DFT results

Task: estimate the rev-vdW-DF2 result for magnesium indium telluride (MgIn2Te4) (P-42m).
Answer: volume 35.5 Å³ per atom

Q: What does r2SCAN give for K4Au7Ge2 (R-3m)?
A: The volume is 26.4 Å³ per atom.
In the lab, it shows a volume of 25.47 Å³/atom (diffraction).

Q: What does r2SCAN give for sulvanite VCu3S4 (P-43m)?
A: The volume is 19.4 Å³ per atom.
When it is measured, the volume is 19.59 Å³/atom (diffraction).

Q: What does r2SCAN give for LuCo3B2 (P6/mmm)?
A: The volume is 10.4 Å³ per atom.
In experiments on LuCo3B2 (P6/mmm), the volume is 10.77 Å³/atom (diffraction).

Q: What does r2SCAN give for Nb2Hg2O7 (P4_12_12)?
A: The volume is 13.1 Å³ per atom.

Task: estimate the r2SCAN+rVV10 result for TlBaBiCl6 (P3).
Answer: volume 28.1 Å³ per atom

Q: What does r2SCAN give for sodium bismuthate(V) (NaBiO3) (Pm-3m)?
A: The volume is 14.1 Å³ per atom.
In the lab, NaBiO3 (R-3) shows a volume of 14.31 Å³/atom (diffraction).

Q: What does r2SCAN give for bismuth oxyselenide (Bi2O2Se) (P-3)?
A: The volume is 21.0 Å³ per atom.
Experimentally, Bi2O2Se (I4/mmm) has a volume of 18.49 Å³/atom (diffraction).

Q: What does r2SCAN+rVV10 give for InIrLu (P-62m)?
A: The volume is 20.1 Å³ per atom.

Q: What does r2SCAN give for Pd2BiSb (P-6m2)?
A: The volume is 21.6 Å³ per atom.

Q: What does r2SCAN give for Pt2Ga3 (P-3m1)?
A: The volume is 16.4 Å³ per atom.
Measurements on Pt2Ga3 (P-3m1) find a volume of 15.95 Å³/atom (diffraction).

Q: What does r2SCAN give for IrBaLiH6 (R3m)?
A: The volume is 12.8 Å³ per atom.